LuCu2O4 [I41/a] was studied in BEEF-vdW, where its near-Fermi-level density of states (DOS, window half-width ≈ 0.4 eV) equals 0.363 states/eV per atom, its DOS spin polarization near E_F equals 37.81 % and its largest single-site spin moment (m_max) equals 0.254 μ_B.

Au1 Mg3 Rh4 [I4₁/amd, no. 141] (under an applied pressure of 2.5 GPa) was studied in r2SCAN meta-GGA, where its near-Fermi-level density of states (DOS, window half-width ≈ 0.4 eV) equals 0.790 states/eV per atom.

Within DFT (PBEsol), Ni1 Pt1 [R3̄m, no. 166] (AFM stacking of FM (101̄1) layers) is found to have a near-Fermi-level density of states (DOS, window half-width ≈ 0.4 eV) of 1.942 states/eV per atom, a largest single-site spin moment (m_max) of 0.134 μ_B and a relative energy E_rel (FM-initialized state taken as zero) of 53.00 meV per Ni atom. Measurements on Ni0.5Pt0.5 (alloy, Fm-3m) find an ordered moment of 0.28 μB (for Ni, magnetic diffuse neutron scattering).

In1 Sb4 Te7 [P3̄m1, no. 164] ((0001) in-plane biaxial strain of +1.6%, no out-of-plane cell relaxation) was studied in OFR2, where its near-Fermi-level density of states (DOS, window half-width ≈ 0.4 eV) equals 0.259 states/eV per atom.

Within BEEF-vdW, RuSn4 [P3121] is found to have a near-Fermi-level density of states (DOS, window half-width ≈ 0.4 eV) of 0.516 states/eV per atom.

LuCrO4 [I41/amd] (spins ferromagnetic) was studied in DFT (PBEsol), where its near-Fermi-level density of states (DOS, window half-width ≈ 0.4 eV) equals 0.407 states/eV per atom, its DOS spin polarization near E_F equals 92.69 % and its largest single-site spin moment (m_max) equals 0.905 μ_B.

B8 Cr1 Mo1 [Pmn2₁, no. 31] (under an applied pressure of 8 GPa) was studied in SG4, where its near-Fermi-level density of states (DOS, window half-width ≈ 0.4 eV) equals 0.109 states/eV per atom.

Within r²SCAN+D3(BJ)+SOC, Nb1 Pd1 Si1 [Pnma, no. 62] (+2% uniaxial deformation along [100], cell otherwise fixed) is found to have a near-Fermi-level density of states (DOS, window half-width ≈ 0.4 eV) of 0.520 states/eV per atom, an elastic strain energy of 5.600 meV atom⁻¹ and an axial stress under uniaxial loading (tensile positive) of 5.877 GPa.

Hf4Zr4Mo3WIr4 [P-43m] (+3% biaxial strain in the (001) plane, other dimensions held) was studied in r²SCAN-L, where its near-Fermi-level density of states (DOS, window half-width ≈ 0.4 eV) equals 0.896 states/eV per atom.

Within r2SCAN meta-GGA, Re1 S8 Ti1 V2 [Amm2, no. 38] is found to have a near-Fermi-level density of states (DOS, window half-width ≈ 0.4 eV) of 0.444 states/eV per atom.

ordered Hf₀.₂₅Zr₀.₂₅Ti₀.₅Ge₂ [Pmm2, no. 25] was studied in vdW-DF-C09, where its near-Fermi-level density of states (DOS, window half-width ≈ 0.4 eV) equals 0.351 states/eV per atom.

Ni1 Zn13 [C2/m, no. 12] was studied in DFT-LDA, where its near-Fermi-level density of states (DOS, window half-width ≈ 0.4 eV) equals 0.203 states/eV per atom.

Hf2FeCo3 [P63/mmc] was studied in r2SCAN meta-GGA, where its near-Fermi-level density of states (DOS, window half-width ≈ 0.4 eV) equals 0.921 states/eV per atom, its DOS spin polarization near E_F equals -31.05 % and its largest single-site spin moment (m_max) equals 2.728 μ_B.

güggenite (MgCu₂O₃) was studied in DFT (PBEsol), where its near-Fermi-level density of states (DOS, window half-width ≈ 0.4 eV) equals 0.358 states/eV per atom.

Within r2SCAN meta-GGA, ordered TiTa₀.₅Nb₀.₅O₄ [Pnc2, no. 30] (under an applied pressure of 12 GPa) is found to have a near-Fermi-level density of states (DOS, window half-width ≈ 0.4 eV) of 0.387 states/eV per atom, a DOS spin polarization near E_F of 68.37 % and a largest single-site spin moment (m_max) of 0.647 μ_B.

IrPdNi4Ge4Si2 [I4mm] (+2.4% biaxial strain in the (100) plane, other dimensions held) was studied in HSE06 hybrid DFT, where its near-Fermi-level density of states (DOS, window half-width ≈ 0.4 eV) equals 0.345 states/eV per atom, its elastic strain energy equals 17.05 meV atom⁻¹ and its avg. in-plane stress (+ = tension) equals 7.728 GPa.

ordered NbTe₀.₂₅S₁.₇₅ [P3m1, no. 156] was studied in rev-vdW-DF2, where its near-Fermi-level density of states (DOS, window half-width ≈ 0.4 eV) equals 0.537 states/eV per atom.

Bi2 P1 Zr3 [Cmcm, no. 63] was studied in DFT-LDA, where its near-Fermi-level density of states (DOS, window half-width ≈ 0.4 eV) equals 0.580 states/eV per atom.

Within TM, TiNi3Ge2 [P63/mmc] (-0.8% uniaxial strain along [0001]) is found to have a near-Fermi-level density of states (DOS, window half-width ≈ 0.4 eV) of 0.703 states/eV per atom.

B3 Cr5 [I4/mcm, no. 140] (+1.5% equibiaxial strain in (001)) was studied in SCAN+rVV10, where its near-Fermi-level density of states (DOS, window half-width ≈ 0.4 eV) equals 0.750 states/eV per atom, its elastic strain energy equals 7.788 meV atom⁻¹ and its avg. in-plane stress (+ = tension) equals 9.324 GPa.

Within DFT (PBEsol), Al1 Bi1 In5 P5 [P3m1, no. 156] is found to have a near-Fermi-level density of states (DOS, window half-width ≈ 0.4 eV) of 0.174 states/eV per atom.

Within DFT-LDA, Hf1 Pd1 [Pmma, no. 51] (at the lattice parameters of TiPd) is found to have a near-Fermi-level density of states (DOS, window half-width ≈ 0.4 eV) of 0.704 states/eV per atom.

Within r2SCAN meta-GGA, As2 Cd1 Pb1 [Ama2, no. 40] is found to have a near-Fermi-level density of states (DOS, window half-width ≈ 0.4 eV) of 0.171 states/eV per atom.

Nb12 Ta2 Ti1 [I4/m, no. 87] (under uniaxial strain of -1.5% in the [001] direction) was studied in r2SCAN meta-GGA, where its near-Fermi-level density of states (DOS, window half-width ≈ 0.4 eV) equals 1.379 states/eV per atom, its elastic strain energy equals 1.844 meV atom⁻¹ and its axial stress under uniaxial loading (tensile positive) equals -2.253 GPa.